[PET-MAD-S 1.6 (machine-learned potential)] TaMoSi2 (space group Pmm2) (remark: doubtful: it relaxed to a cell whose proportions differ from the given one's by over 8%): shear modulus (VRH average) = 63.99 GPa, E_VRH = 172.1 GPa, νH = 0.345, longitudinal wave speed cL in a polycrystal = 5.430 km s⁻¹, vt (polycrystal) = 2.644 km s⁻¹, elastic Debye temperature θD = 357.8 K
[RPA@r2SCAN] NaGeSb (space group P3m1): E_f = -0.2 eV/atom
[r2SCAN+SOC] Sc2PBi (space group P63/mmc), under 0.5 GPa pressure: atomic volume = 22 A^3/atom
[r2SCAN] Y2Fe2BC (space group Imma): mass per unit volume = 5.588 g/cc, average distance from each atom to its closest neighbor = 2.235 angstrom, unit-cell parameter a = 4.925 angstrom, b-axis lattice constant = 4.926 angstrom, unit-cell edge length c = 15.30 angstrom, average distance from B to its 4 nearest neighbors = 2.008 angstrom
[r2SCAN] GeSi2 (space group P3m1), +2.4% uniaxial strain along [0001]: ΔE vs. the undeformed cell = 6.605 meV per atom, axial stress under uniaxial loading (tensile positive) = 4.256 GPa
[r2SCAN] NbRuSb half-Heusler: unit-cell parameter a = 6.162 angstrom, mass per unit volume = 8.962 g/cc, average distance from each atom to its closest neighbor = 2.668 angstrom [experiment: a = 6.137 Å (experimental value quoted from Evers et al.)]
[TPSS] Ba2NiSbO6 (space group Fm-3m) (remark: doubtful: the average over energy may be far from the value at the Fermi level itself, and can even change the other way): near-Fermi-level density of states (DOS, window half-width ≈ 0.4 eV) = 0.250 states/eV per atom
[r2SCAN+D3(BJ)+SOC] ZrNbSb (space group I4/mmm): atomic volume = 21 A^3/atom
[r2SCAN] Ca6S5Te (space group C2/m): E_f = -2.3 eV/atom
[HSE06] IrZn2 (space group Fm-3m): near-Fermi-level density of states (DOS, window half-width ≈ 0.2 eV) = 0.260 states/eV per atom, mean carrier speed at the Fermi energy = 8.961 10⁵ m/s
[HSE06] dimolybdenum nitride (Mo2N) (space group P-31m), at the lattice parameters of V2N: lowest zone-center optical phonon frequency (negative if imaginary) = 146.2 cm⁻¹
[SevenNet-l3i5 (machine-learned potential)] Ti2YS (space group R3m), on the lattice of Ti2InS (remark: without LO-TO splitting): highest phonon wavenumber at q = 0 (without LO–TO splitting) = 415 cm⁻¹